Calculated properties

SCAN run on MoS₃SeW, Sc_Mo center in a sheet, 25% Sc-doped (remark: doubtful) finished: electron affinity (EA) = 5.79 eV
HSEsol run on wurtzite-stannite CdCu₂GeS₄ (#31) finished: calculated widest band gap in the vicinity of the Fermi level = 1.652 eV, calculated E_LUMO − E_HOMO = 1.652 eV; vs experimental value: band gap = 2.04 eV (powder, external quantum efficiency edge)